Computed values

| Formula | Symmetry | System | Method | Remark | Theoretical E_gap [eV] | expt. |
|---|---|---|---|---|---|---|
| B4CO4 | I-4 | at 5 GPa | hybrid DFT (HSE06) | - | 7.1 | - |
| MgHgC4N4S4 | I-4 | on the lattice of CdHgC4N4S4 | OFR2 | - | 2.5 | - |
| HgCd3Te4 | Pmm2 | - | DD-r2SCANH | - | 1.2 | Cd0.75Hg0.25Te (alloy, F-43m): optical gap 1.03 eV (film, electrodeposited, annealed at 300 C, optical absorption) |
| BaSrLaRuO6 | R3 | +1.5% uniaxial strain along [11-20] | PBEsol+DMFT | not the ground state | 1.4 | - |
| YZnSn2 | P4/nmm | - | DFT (PBEsol) | - | 0.0 | - |
| Ti2Pt2S3Se5 | Pm | +1.5% uniaxial strain along [001] | PBEsol+DMFT | - | 0.0 | - |
| ZnHg3Se2STe | Pm | - | DFT (PBEsol) | - | 0.0 | - |
| thortveitite-type scandium digermanate | - | - | AM05 | - | 4.5 | - |
| RhTaO4 | I41md | - | MGGAC | - | 1.8 | - |
| La6IrO12 | R-3 | +2.4% uniaxial strain along [0001], other dimensions held | r2SCANh | - | 2.0 | - |
| ordered Cd0.5Zn0.5S | P-4m2 | at 1.5 GPa | PBE0 | - | 3.2 | - |
| ZrNbMo4 | P-3m1 | - | hybrid DFT (HSE06) | - | 0.0 | - |
| YIrAl | P-62m | - | HSEsol | - | 0.0 | - |
| Hf3PbO8 | Immm | -1% biaxial strain in the (001) plane | hybrid DFT (HSE06) | - | 3.1 | - |
| ordered In0.5Ga0.5N | I-42d | +1% biaxial strain in the (001) plane, other dimensions held | r2SCAN0 | - | 2.2 | In0.5Ga0.5N (alloy, wurtzite, P63mc): band gap 1.75 eV (film, 295 K, optical absorption) |
| Sn3Ge2Si | P3m1 | - | hybrid DFT (HSE06) | doubtful | 0.3 | - |
| Cd3STe2 | Imm2 | - | evGW0@r2SCAN | - | 1.6 | - |
| TiPd7 | I4/mmm | +2.4% biaxial strain in the (100) plane, other dimensions held | DFT (r2SCAN) | - | 0.0 | - |
| CsO3I | R3m | - | hybrid DFT (HSE06) | doubtful: two programs disagree under PBEsol | 4.6 | band gap 4.2 eV (powder) |
| NiAu2CuSn2 | Immm | at 8 GPa | DFT (PBEsol) | - | 0.0 | - |
| Pb3Zn2S5 | R-3m | - | DFT (PBEsol) | - | 0.0 | - |
| In2AlAs3 | C2221 | - | optB86b-vdW | - | 0.3 | - |
| Cu2HgSnSe2Te2 | Fmm2 | +0.5% uniaxial strain along [010] | DFT (PBEsol) | - | 0.0 | - |
| InGa2P3 | I-4m2 | +3% biaxial strain in the (001) plane, other dimensions held | HSEsol | - | 1.5 | - |